{"compound": "SrThCl₆", "space_group": "R3̄", "system": "+1.5% [112̄0]/[0001] shear strain", "method": "MS0", "energy relative to the unstrained cell [meV/atom]": 0.256, "shear stress [GPa]": 0.163}
{"compound": "ScS₂", "space_group": "C2/m", "system": "fixed LuS₂ cell", "method": "r2SCAN", "remark": "without LO-TO splitting", "highest zone-center phonon [cm⁻¹]": 495}
{"compound": "ordered Mg₀.₄Zn₀.₆O", "space_group": "I4̄m2", "system": "under 1.5 GPa pressure", "method": "PBEsol", "volume [Å³ per atom]": 11.7}
{"compound": "MgAg2SiS4", "space_group": "I-42m", "method": "LDA", "remark": "doubtful: it includes the strain energy of another functional's geometry", "formation energy [eV per atom]": -0.70}
{"compound": "PBiO₅", "space_group": "C2/c", "method": "DD-r2SCANH", "calculated smallest direct gap [eV]": 3.418}
{"compound": "Ta2AgGa5", "space_group": "P4/mmm", "system": "on the lattice of Ta2AgAl5", "method": "HSE06", "density of states within about 0.2 eV of the Fermi level [states/eV per atom]": 0.322}
{"compound": "PdNiGeSi", "space_group": "Pmc21", "method": "PBEsol", "phonon-limited resistivity at 300 K [μΩ cm]": 14.8}
{"compound": "Al2STe2", "space_group": "Imm2", "method": "HSE06", "electron effective mass [electron masses]": 0.35}
{"compound": "α-nitrogen (N)", "system": "under 1.5 GPa pressure", "method": "SevenNet-0+D3(BJ) (machine-learned potential)", "remark": "without LO-TO splitting", "highest zone-center phonon [cm⁻¹]": 2434, "lab value": "N2 (Pa-3) at ambient pressure: highest zone-centre phonon = 2328 cm⁻¹ (Raman)"}
{"compound": "Ag₂ZnGeS₃Te", "space_group": "Cm", "method": "SevenNet-0 (machine-learned potential)", "lowest optical phonon at the zone centre (negative if imaginary) [cm⁻¹]": 38.61}
{"compound": "Sn₂CSi", "space_group": "C2", "method": "PBEsol", "mean distance from the C site to its 4 nearest neighbours [Å]": 1.999}
{"compound": "TaTiMo₂Si₄", "space_group": "Pm", "method": "TM", "remark": "doubtful: it includes the strain energy of another functional's geometry", "formation energy [eV per atom]": -0.58}
{"compound": "TiTaNb₂W₄", "space_group": "C2/m", "method": "r2SCAN", "density of states within about 0.2 eV of the Fermi level [states/eV per atom]": 0.957}
{"compound": "MgLu₂GeO₆", "space_group": "R3", "system": "fixed MgIn₂GeO₆ cell", "method": "B3PW91", "calculated band gap [eV]": 6.33}
{"compound": "TiV₂C", "space_group": "Cmcm", "method": "r2SCAN", "formation energy [eV per atom]": -0.47}
{"compound": "Ti4ZnCoN2", "space_group": "Amm2", "system": "+1.2% biaxial strain in the (010) plane", "method": "PET-OMat-S (machine-learned potential)", "volume [Å³ per atom]": 12.4}